DFT-PBE predicts that Al4P3As (P-4m2) (+1.5% biaxial strain in the (001) plane) has a lowest optical-branch frequency at the BZ center (negative for an imaginary mode) of 98.23 cm^-1, an average electronic part of the relative permittivity of 8.545 and a long-wavelength index of refraction (isotropic average) of 2.923.
DFT-PBEsol predicts that NiCo2B (Pnma) has a magnetization M of 0.61 μ_B/atom.
PBE+D3(BJ) gives TaWS4 (P-6m2) a V/N of 18.1 Å³ per atom.
r2SCAN+rVV10 predicts that VOCl (Pmmn) has a max. atomic spin moment ms of 1.522 μB. In the lab, it shows an ordered moment of 1.3 μB (for V, roughly, at 2 K, by neutron diffraction, on a powder).
rev-vdW-DF2 predicts that Ti2PtSe2Te4 (P3m1) has a density of states within about 0.2 eV of the Fermi energy of 0.506 states/eV per atom.
DFT-PBEsol gives RuCoIr2Si8 (P4mm) a mass per unit volume of 7.372 g/cm^3, an average nearest-neighbor distance of 2.392 Å, a lattice constant a of 3.844 Å, a c of 11.72 Å and a mean distance between the iridium site and the 8 closest atoms of 2.455 Å.
PET-OMat-S (machine-learned potential) predicts that Ti5Nb2N7 (C2/m) (C2/m order with 48% unlike pairs) has a formation energy per atom of -1.54 eV/atom.
PBE+D3(BJ) gives InS (P-6m2) (+3% biaxial strain in the (0001) plane) (remark: without LO-TO splitting) a highest phonon wavenumber at q = 0 (without LO–TO splitting) of 272 cm^-1. In the lab, unstrained InS (Pnnm) shows a highest zone-centre phonon of 317.6 cm⁻¹ (single crystal, 300 K, Raman scattering).
MACE-MPA-0 (machine-learned potential) predicts that RuCuAl2 (P4mm) (remark: without LO-TO splitting) has a highest phonon wavenumber at q = 0 (without LO–TO splitting) of 348 cm^-1.
Stillinger-Weber (force field) gives HgCdSTe (P3m1) (+0.75% uniaxial strain along [11-20]) a lowest optical-branch frequency at the BZ center (negative for an imaginary mode) of 59.91 cm^-1.
DFT-PBEsol gives Co4GeSi3 (R3) (-3% biaxial strain in the (10-10) plane, other dimensions held) an average nearest-neighbor distance of 2.268 Å, a minimum first-shell distance around Ge of 2.289 Å and a maximum distance from Ge to its first-shell neighbors of 2.731 Å.
DFT-PBE predicts that NaFeP2S7 (C2) has a max. atomic spin moment ms of 0.960 μB.